Formula & Symmetry & Case & lab value & Functional & Remark & WF [eV] \\
\hline
dicalcium nitride & R-3m & (10-11) face, 9.1 Å slab & Ca2N (R-3m): work function = 3.5 eV (photoemission) & DFT-LDA & doubtful & 2.55 \\
Hf2GeSi3 & C2 & (100) face, 8.8 Å slab & - & DFT (PBEsol) & - & 4.11 \\
Ti4AgCu & P4/mmm & (110) surface, 4.1 Å film & - & DFT (PBEsol) & - & 3.94 \\
WVSi4 & Cmmm & (010) face, 15.6 Å slab & - & DFT (PBEsol) & - & 4.36 \\
MoTaSe4 & C2/m & atomically thin sheet, 2-layer & - & DFT (r2SCAN) & - & 5.61 \\
Al4Ni3 & C2/m & (001) face, 13.6 Å slab & - & vdW-DF-cx & - & 4.23 \\
Au2La & P6/mmm & (10-11) face, 10.8 Å slab & - & DFT (PBEsol) & - & 3.28 \\
ZrHf3CN & Amm2 & (010) face, 7.5 Å slab & - & DFT (PBE) & - & 2.79 \\
SnSrP & P4/nmm & (100) face, 6.5 Å slab & - & revPBE & - & 2.88 \\
SnTiSe4 & Pmn2_1 & atomically thin sheet, 2-layer & - & rVV10 & - & 5.90 \\
ω-Zr & P6/mmm & (0001) surface, 5.2 Å film & Zr (P63/mmc): work function = 4.05 eV (photoelectric measurement) & AM05 & - & 2.86 \\
CuNi & - & (101) surface slab, approximately 8 Å thick, {111} in cubic notation, with silver replacing the outermost copper & - & DFT-LDA & - & 5.05 \\
WNbGe2Si2 & - & (100) surface slab, thickness: approx. 12 Å, indexing: ordered cell, substitution: Hf for outermost Ge & - & DFT-LDA & - & 3.47 \\
LaGeSn & I-4m2 & (100) face, 4.3 Å slab & - & DFT-LDA & - & 3.76 \\
InNiTh & P-62m & (10-10) face, 6.3 Å slab & - & DFT (r2SCAN) & - & 2.99 \\
RuNiSi4 & P4/mmm & (101) surface, 6.4 Å film & - & DFT (r2SCAN) & - & 5.13 \\